{"formula": "1T-NiTe₂", "sg": "P-3m1, trigonal", "xc": "rev-vdW-DF2", "calculated density [g/cm3]": 7.681, "average distance from each atom to its closest neighbor [Å]": 2.592, "length of lattice vector a [Å]": 3.865, "c [Å]": 5.245, "⟨d⟩ from the Ni site to its 6 NNs [Å]": 2.592, "experiment": "density = 7.73 g/cm³ (CdI2 type), a = 3.869, c = 5.308 Å (melonite, cadmium iodide type)"}
{"formula": "trigonal ordered GaTe₀.₂₅Se₀.₂₅S₀.₅", "sg": "P3m1, trigonal", "xc": "PET-OMAD-S+D3(BJ) (machine-learned potential)", "modulus of rigidity (Hill average) [GPa]": 20.78, "isotropic Young's modulus in the Voigt–Reuss–Hill (VRH) scheme [GPa]": 52.44, "C11 [GPa]": 92.90, "C12 [GPa]": 27.38, "C13 [GPa]": 14.38, "C33 [GPa]": 50.84}
{"formula": "2H-CuInO₂", "sg": "P6₃/mmc, hexagonal", "case": "(0001) in-plane biaxial strain of -1.2%", "xc": "MACE-MPA-0 (machine-learned potential)", "remark": "without LO-TO splitting", "highest optical phonon frequency at Γ [1/cm]": 641, "experiment": "unstrained CuInO2 (3-layer polytype, R-3m): highest zone-centre phonon = 678 cm⁻¹ (powder, Raman)"}
{"formula": "orthorhombic AlB₃N₃P", "sg": "Pmm2, orthorhombic", "xc": "PBE+D2", "N(E) within ~0.2 eV of E_F [states/eV per atom]": 0.218}
{"formula": "AgHg2GaS4", "sg": "Pmn21", "xc": "PBEsol", "m_h* (harmonic average over directions) [m_e]": 0.173}
{"formula": "GaAl4As5", "sg": "R3m", "case": "+3.6% biaxial strain in the (0001) plane, other dimensions held", "xc": "PET-MAD-S 1.6 (machine-learned potential)", "E_strain [meV/atom]": 29.41, "mean in-plane stress σ_∥ (positive = tensile) [GPa]": 5.298}
{"formula": "alpha-Ti", "sg": "P63/mmc", "xc": "LDA", "N(E) within ~0.2 eV of E_F [states/eV per atom]": 1.159, "average electron speed at the Fermi level [10⁵ m/s]": 2.647}
{"formula": "TaNbCN", "sg": "P63mc", "case": "+1.6% biaxial strain in the (0001) plane", "xc": "PBE", "N(E) within ~0.2 eV of E_F [states/eV per atom]": 0.302}
{"formula": "monoclinic ordered Mo₀.₃₇₅W₀.₆₂₅N", "sg": "Cm, monoclinic", "xc": "r2SCAN", "N(E) within ~0.4 eV of E_F [states/eV per atom]": 0.375}
{"formula": "gamma-Si3N4", "sg": "Fd-3m", "xc": "PBEsol", "mean atomic volume [Å³/atom]": 8.3, "experiment": "Si3N4 (P63/m): volume = 10.40 Å³/atom (295 K, diffraction)"}
{"formula": "CoVO4", "sg": "Cmmm", "case": "+2% biaxial strain in the (100) plane, other dimensions held", "xc": "PBE", "average distance from each atom to its closest neighbor [Å]": 1.902, "smallest first-neighbour distance of oxygen [Å]": 1.890, "distance from oxygen to the furthest atom in its first coordination sphere [Å]": 1.960}
{"formula": "tetragonal RbLaZr₂O₆", "sg": "P4/mmm, tetragonal", "xc": "SevenNet-l3i5 (machine-learned potential)", "lowest zone-center optical phonon frequency (negative if imaginary) [1/cm]": -106.9}
{"formula": "DyMn4Co3O12", "sg": "Im-3", "xc": "PBE+U", "mean atomic volume [Å³/atom]": 10.2}
{"formula": "In2GaP3", "sg": "I-4m2", "xc": "WC", "conduction-band effective mass [m_e]": 0.07}
{"formula": "CoAgAl", "sg": "P3m1", "case": "+2.4% biaxial strain in the (0001) plane", "xc": "CHGNet 0.3.0 (machine-learned potential)", "E_strain [meV/atom]": 11.11, "mean in-plane stress σ_∥ (positive = tensile) [GPa]": 4.740}
{"formula": "monoclinic ordered Mg₀.₂₅Zn₀.₇₅O", "sg": "Pm, monoclinic", "case": "Pm-ordered, unlike-pair fraction 38%", "xc": "LDA", "mean atomic volume [Å³/atom]": 11.4}
{"formula": "rhombohedral BaCu₃Cr₄O₁₂", "sg": "R-3, rhombohedral", "xc": "r2SCAN", "total magnetic moment per atom [μ_B/atom]": 0.25}
{"formula": "rhombohedral WNbC", "sg": "R3m, rhombohedral", "xc": "PET-MAD-S 1.6 (machine-learned potential)", "C44 [GPa]": 50.30, "Hill-averaged Poisson ratio": 0.357, "polycrystalline longitudinal sound velocity [km/s]": 5.499, "S-wave velocity of the polycrystalline material [km/s]": 2.591, "elastic Debye temperature θ_D [K]": 367.5}
{"formula": "ordered In₀.₅Ga₀.₅Se", "case": "sheet, uniaxially strained by -1% along a shortest lattice vector", "xc": "HSE06@PBE", "remark": "doubtful", "IP [eV]": 6.50}
{"formula": "hexagonal HfMoN₂", "sg": "P-6m2, hexagonal", "case": "(0001) in-plane biaxial strain of +1%", "xc": "r2SCAN", "remark": "without LO-TO splitting", "highest optical phonon frequency at Γ [1/cm]": 498}
{"formula": "hcp Mg", "sg": "P6₃/mmc, hexagonal", "xc": "MACE-MPA-0 (machine-learned potential)", "modulus of rigidity (Hill average) [GPa]": 18.80, "isotropic Young's modulus in the Voigt–Reuss–Hill (VRH) scheme [GPa]": 48.47, "C11 [GPa]": 62.59, "C12 [GPa]": 28.30, "C13 [GPa]": 22.82, "C33 [GPa]": 72.09, "experiment": "shear modulus = 17 GPa (approximate engineering value), Young's modulus = 45 GPa (hexagonal), C11 = 59.7 GPa (hcp, single crystal, 298 K), C12 = 25 GPa (hcp, single crystal, 298 K), C13 = 21.57 GPa (single crystal, 300 K), C33 = 64.7 GPa"}
{"formula": "trigonal ScCu₂InO₄", "sg": "P-3m1, trigonal", "case": "(0001) in-plane biaxial strain of -1%", "xc": "r2SCAN", "remark": "without LO-TO splitting", "highest optical phonon frequency at Γ [1/cm]": 740}
{"formula": "SiGe", "sg": "Pmma", "case": "-3% biaxial strain in the (010) plane", "xc": "PBE", "mean atomic volume [Å³/atom]": 21.1}
{"formula": "RhCd", "sg": "P63/mmc", "xc": "r2SCAN", "calculated bandgap energy [eV]": 0.00}